Computed values

formula	symmetry	method	atomic volume [Å^3/atom]	experimental value
CsSbS2	P2_1/c	r2SCAN+rVV10	32.1	volume 32.64 Å³/atom (diffraction)
Zr3SnO8	P-43m	HSE06	11.1	-
Ge4SbTe5	Immm	r2SCAN+rVV10	27.0	-
CsBe2(BO3)F2	R32	r2SCANh	13.6	volume 13.58 Å³/atom (293 K, diffraction)
CaLa2O4	Cmce	HSE06	16.6	-
Ti3SiO8	P-43m	r2SCAN	9.0	-
ZrGeSb	P4/nmm	r2SCAN+rVV10	21.0	-
Y6WO12	R-3	r2SCAN	13.5	volume 13.45 Å³/atom (diffraction)